Calculated properties

Crystal	Space group	Method	Remark	Result	expt.
MgZn	Pmma	PBEsol	doubtful: the cell and its end members may not have kept one structure	mixing energy relative to Zn and Mg in the P63/mmc structure -71.84 meV per atom	-
Ga	Cmce	MACE-MPA-0 (machine-learned potential)	-	min. optical phonon freq. at Γ (imag. as negative) 61.71 cm^-1	-
rock-salt RbH	Fm-3m	PBEsol	-	volume 26 A^3/atom	volume 27.50 Å³/atom (diffraction)
spinel MgAl2S4	-	PBEsol	-	direction-averaged hole mass mh (harmonic mean) 0.802 m_0	-